formula & space group & case & method & remark & result & measured \\
\hline
MnCoS2 & P-4m2 & - & LDA & - & mean density of states in a window of roughly ±0.2 eV centred on E_F 0.675 states/eV per atom; average Fermi velocity 2.224 10⁵ m/s & - \\
wurtzite zinc(II) selenide & - & +1.5% uniaxial strain along [11-20] & r²SCAN & - & mean atomic volume 22.9 Å^3/atom & unstrained ZnSe (P63mc): volume = 22.39 Å³/atom (diffraction) \\
CrGeF4 & C2/c & - & PBEsol & not the ground state & net magnetic moment μ 0.67 μ_B/atom & - \\
SnS2 (tin(IV) sulfide) & R-3m & at 2 GPa & HSE06+D3(BJ) & - & calculated band-gap energy 2.07 eV & SnS2 (P-3m1) at ambient pressure: band gap = 2.17 eV \\
Hf2Ge & I4/mcm & +1.5% uniaxial strain along [001] & PBEsol & - & mean atomic volume 18.9 Å^3/atom & - \\
La3YLu2O9 & P3m1 & - & HSE06+BSE & - & BSE refractive index at 589 nm 2.150 & - \\
Pt3PdNi4 & Pmm2 & - & AM05 & doubtful: it includes the strain energy of another functional's geometry & heat of formation -0.01 eV atom⁻¹ & - \\
La2Y3ScS9 & P3m1 & - & HSE06 & - & heat of formation -2.18 eV atom⁻¹ & - \\
PbGe3SSe3 & Cm & - & PET-OMat-S (machine-learned potential) & - & lowest zone-center optical phonon frequency (negative if imaginary) 49.47 cm-1 & - \\
CdSn2O2I2 & C2/m & - & r²SCAN+rVV10 & - & average nearest-neighbor distance at the 2-coordinate I site 2.970 angstrom & - \\
C14H14Cl2CdN2O & P-1 & - & HSE06+D3 & doubtful & effective mass of electrons 3.74 mₑ & - \\
NbRuCoTi & F-43m & - & HSE06 & not the ground state & calculated band-gap energy 0.00 eV & - \\
CoN & P-6m2 & - & PBEsol & - & mean density of states in a window of roughly ±0.2 eV centred on E_F 1.096 states/eV per atom; average Fermi velocity 2.349 10⁵ m/s; ΔE relative to the ZB phase 438.2 meV atom⁻¹ & - \\
CsSrCO3F & P-6m2 & - & r²SCAN & doubtful & hole effective mass m_h* harmonically averaged over directions 2.117 mₑ & - \\
Sn3CuPd2 & R-3c & - & SevenNet-l3i5 (machine-learned potential) & - & mean atomic volume 20.3 Å^3/atom & - \\
Ag2CoNiAl4 & P4mm & on the lattice of Ru2CoNiAl4 & r²SCAN & - & incompressibility 218 GPa & - \\
VZrInAl & P4mm & - & PBEsol & - & heat of formation -0.16 eV atom⁻¹ & - \\
Nb4CrFe3 & P4/mmm & - & r²SCAN & - & mean density of states in a window of roughly ±0.2 eV centred on E_F 0.777 states/eV per atom; spin polarisation of the electronic states near the Fermi level 27.76 %; maximum site-projected spin moment 2.007 μB & - \\
Mg2BeZn2Te5 & I-4m2 & - & PET-MAD-S 1.6 (machine-learned potential) & - & elastic stiffness coefficient c44 26.07 GPa; Poisson's ratio from the Hill-averaged bulk and shear moduli 0.289; isotropic aggregate V_P 3.893 km s⁻¹; shear sound speed (polycrystalline) 2.122 km s⁻¹; Debye temperature derived from elastic moduli 228.8 K & - \\
Cs2KTiF6 & Fm-3m & -1.5% biaxial strain in the (111) plane & MS-PBEl & - & spin polarisation of the electronic states near the Fermi level 100 %; maximum site-projected spin moment 0.919 μB & - \\
Sc2TiPd & P4/mmm & - & r²SCAN & - & mean atomic volume 19.2 Å^3/atom & - \\
Li2UO4 (lithium monouranate) & Cmmm & - & GAM & - & lowest zone-center optical phonon frequency (negative if imaginary) -130.4 cm-1; mean electronic dielectric constant ε_∞ 3.889; orientationally averaged refractive index in the long-wavelength limit 1.972 & - \\
SrAg2Si2 & I4/mmm & -2% biaxial strain in the (001) plane & r²SCAN & - & strain along the (001) plane normal 1.615 % & - \\
Cu2Pb3Se3Te2 & R-3m & - & PET-OMat-S (machine-learned potential) & - & elastic stiffness coefficient c11 49.83 GPa; elastic stiffness coefficient c12 54.08 GPa; elastic stiffness coefficient c13 45.67 GPa; elastic stiffness coefficient c33 78.42 GPa; elastic stiffness coefficient c44 2.99 GPa & - \\
In7GaSe4S4 & P3m1 & -3% biaxial strain in the (0001) plane & rev-vdW-DF2 & - & hole effective mass m_h* harmonically averaged over directions 0.400 mₑ; strain energy 14.02 meV atom⁻¹; average in-plane normal stress (+ tensile, − compressive) -2.792 GPa & - \\
BaCu2O2 & I41/amd & - & vdW-DF3-opt2 & - & mean atomic volume 16.5 Å^3/atom & volume = 16.48 Å³/atom (diffraction) \\
MoAs2 (molybdenum diarsenide) & C2/m & +3.6% biaxial strain in the (001) plane & PET-OMAD-S (machine-learned potential) & - & strain energy 29.66 meV atom⁻¹; average in-plane normal stress (+ tensile, − compressive) 7.546 GPa & - \\
C4H12Br6O4Ta2 & P-1 & - & rVV10 & without LO-TO splitting & highest phonon wavenumber at q = 0 (without LO–TO splitting) 3081 cm-1 & - \\
TiV4W & F-43m & - & PET-OMat-S (machine-learned potential) & - & Voigt–Reuss–Hill shear modulus 46.03 GPa; VRH Young's modulus 127.3 GPa; elastic stiffness coefficient c11 244.5 GPa; elastic stiffness coefficient c12 148.0 GPa; elastic stiffness coefficient c44 44.62 GPa; Poisson's ratio from the Hill-averaged bulk and shear moduli 0.382 & - \\
SrFeRuO6 & P-31m & - & HSE06 & doubtful: the run may have ended in a false, metastable or unconverged electronic or spin state & net magnetic moment μ 0.33 μ_B/atom & - \\
MgBeZn2S4 & I-42m & - & PBEsol & without LO-TO splitting & highest phonon wavenumber at q = 0 (without LO–TO splitting) 527 cm-1 & - \\
CsCaP & P4/nmm & - & mBEEF & - & mean atomic volume 35.9 Å^3/atom & - \\